Simulation summary

At the DFT-r2SCAN level, Mo1 N3 Tc1 W3 (P3m1) shows a bulk modulus of 366 GPa.
At the DFT-PBE level, B1 Ho1 Ir3 (Pm-3m) shows a bulk modulus of 224 GPa.
At the DFT-r2SCAN level, B3 Re6 Ta1 (P6_3mc) shows a bulk modulus of 362 GPa.
At the DFT-r2SCAN level, Li1 O5 Ti4 (I4/m) shows a bulk modulus of 217 GPa.
At the DFT-r2SCAN level, Mg1 Mn2 Ru1 (F-43m) shows a bulk modulus of 111 GPa.
According to DFT-r2SCAN, B2 N4 Sc3 (Immm) has a bulk modulus of 192 GPa.
According to DFT-PBE, Y2OsIr3B4 (C2) has a bulk modulus of 195 GPa.
At the r2SCAN+rVV10 level, Li1 Ta1 Te4 Tl2 (I-42m) shows a bulk modulus of 24 GPa.
According to DFT-r2SCAN, Lu2 Ru3 Zn3 (R-3m) has a bulk modulus of 128 GPa.
At the DFT-r2SCAN level, La1 Ni4 P3 (P4/mmm) shows a bulk modulus of 133 GPa.
According to DFT-r2SCAN, Co2 In1 Sc2 (P4/mbm) has a bulk modulus of 91 GPa.
According to r2SCAN+rVV10, Cl1 Cs5 S2 (Pna2_1) has a bulk modulus of 14 GPa.
At the r2SCAN+rVV10 level, Cd2 Cs3 Hg1 P3 (Pmmn) shows a bulk modulus of 28 GPa.
According to r2SCAN+rVV10, Au1 In1 Te2 (I-42m) has a bulk modulus of 23 GPa.
At the DFT-r2SCAN level, Ge1 Lu1 Ru1 (P-62m) shows a bulk modulus of 149 GPa.
At the r2SCAN+rVV10 level, cubic perovskite CsHgF3 (Pm-3m) shows a bulk modulus of 64 GPa.
According to DFT-PBE, B1 C2 Sc2 (I4/mmm) has a bulk modulus of 139 GPa.
According to DFT-r2SCAN, Ir3Te8 (R-3) has a bulk modulus of 75 GPa.
At the DFT-PBE level, Mg3 Nd1 (R-3m) (ISPIN = 1) shows a bulk modulus of 37 GPa.
At the DFT-r2SCAN level, FeSiN2 (Cc) shows a bulk modulus of 205 GPa.
At the DFT-r2SCAN level, Co2 O3 (R-3c) shows a bulk modulus of 282 GPa.
At the r2SCAN+rVV10 level, Na1 Rb1 S1 (P4/nmm) shows a bulk modulus of 26 GPa.
According to DFT-r2SCAN, B6 Eu1 Nb1 Sc1 (P6mm) has a bulk modulus of 190 GPa.
At the DFT-PBE level, Er1 Ir3 Si2 (Imma) shows a bulk modulus of 202 GPa.
At the r2SCAN+rVV10 level, Bi1 S2 Tl1 (R-3m) shows a bulk modulus of 49 GPa. Experiment gives it a bulk modulus of 37.6 GPa.
At the DFT-r2SCAN level, Ge2 Te2 Tl3 Zr2 (I4/mmm) shows a bulk modulus of 46 GPa.
At the DFT-r2SCAN level, Ba2LaNbO6 (C2/m) shows a bulk modulus of 130 GPa.
At the DFT-r2SCAN level, Ba1 O7 Te2 (C2/c) shows a bulk modulus of 98 GPa.
According to DFT-r2SCAN, Ru1 S1 Se1 (Pca2_1) has a bulk modulus of 164 GPa.
According to DFT-r2SCAN, F6 Rb2 Zr1 (Fm-3m) has a bulk modulus of 16 GPa.
According to DFT-PBE, As1 Mo1 Ni1 (P-62m) has a bulk modulus of 207 GPa.
According to DFT-PBE, Co2NiSi6 (P-3m1) has a bulk modulus of 171 GPa.